formula & symmetry & system & functional & remark & formation energy [eV atom⁻¹] & lab value \\
\hline
V$_{2}$TaC$_{2}$Si & P3m1 & - & PET-OMat-S (machine-learned potential) & - & -0.55 & - \\
Ga2B4N3P3 & P3m1 & - & DFT-LDA & doubtful: it includes the strain energy of another functional's geometry & 0.09 & - \\
MoHfN$_{2}$ & P3m1 & - & PET-OMat-S (machine-learned potential) & - & -0.89 & - \\
In$_{2}$Cu$_{3}$Ag$_{3}$ & Pm & - & PET-OMAD-S (machine-learned potential) & - & 0.01 & - \\
Pt$_{3}$Gd$_{3}$Tb$_{2}$ & P6$_{3}$/mcm & - & PBE+U & - & -0.94 & - \\
PtZrTiS6 & - & sheet & PBE+rVV10L & - & -1.02 & - \\
SnIn$_{5}$ & R32 & - & PBE+D3(BJ) & doubtful: it includes the strain energy of another functional's geometry & 0.02 & - \\
ZrS$_{2}$ & P6$_{3}$mc & - & DFT (PBE) & doubtful: it includes the strain energy of another functional's geometry & -1.62 & ZrS2 (hexagonal, P-3m1): formation enthalpy = -577.4 kJ/mol (298 K) \\
Hg$_{3}$SnS$_{4}$ & P4/mmm & - & rev-vdW-DF2 & - & -0.23 & - \\
GaInO$_{3}$ & R3c & - & SevenNet-0 (machine-learned potential) & - & -1.70 & - \\
Ti$_{2}$AgScO$_{6}$ & I$\bar{4}$2m & - & DFT-LDA & - & -2.90 & - \\
AlC6 & P6/mmm & - & PET-OMat-S (machine-learned potential) & doubtful: it relaxed to a cell whose proportions differ from the given one's by over 8% & 0.25 & - \\
GeBi$_{2}$Se$_{2}$Te$_{2}$ & I$\bar{4}$m2 & - & r2SCAN meta-GGA & - & -0.11 & - \\
HfSiO$_{4}$ & Pmma & - & MACE-MPA-0 (machine-learned potential) & - & -3.15 & HfSiO4 (I41/amd): formation enthalpy = -2050 kJ/mol (powder, 298 K, drop solution calorimetry) \\
Pb5As3H & P63/mcm & - & PET-OMAD-S (machine-learned potential) & - & 0.12 & - \\
Co$_{21}$Zr$_{2}$C$_{6}$ & Fm$\bar{3}$m & - & DFT (PBE) & - & -0.02 & - \\
MgCs$_{2}$AsI & Ima2 & - & DFT-LDA & - & -0.94 & - \\
B$_{6}$N$_{5}$As & R32 & - & r2SCAN meta-GGA & doubtful: it includes the strain energy of another functional's geometry & -0.72 & - \\
Al$_{2}$PAs & Cm & - & PBE+D3(BJ) & doubtful: it includes the strain energy of another functional's geometry & -0.49 & - \\
rock-salt PbSe & Fm-3m & - & LAK & doubtful: it includes the strain energy of another functional's geometry & -0.67 & formation enthalpy = -99.26 kJ/mol (powder, oxide-melt solution calorimetry) \\
HfZrCrN$_{3}$ & I4mm & - & MACE-MPA-0 (machine-learned potential) & - & -1.32 & - \\
Sn$_{2}$Au$_{3}$Co$_{3}$ & R3m & - & RPBE & doubtful: it includes the strain energy of another functional's geometry & 0.32 & - \\
AuCs$_{2}$F$_{4}$ & I4/mmm & - & MS2 & doubtful: it includes the strain energy of another functional's geometry & -1.91 & - \\
GaIn$_{2}$ScO$_{6}$ & R3 & - & DFT-LDA & - & -2.48 & - \\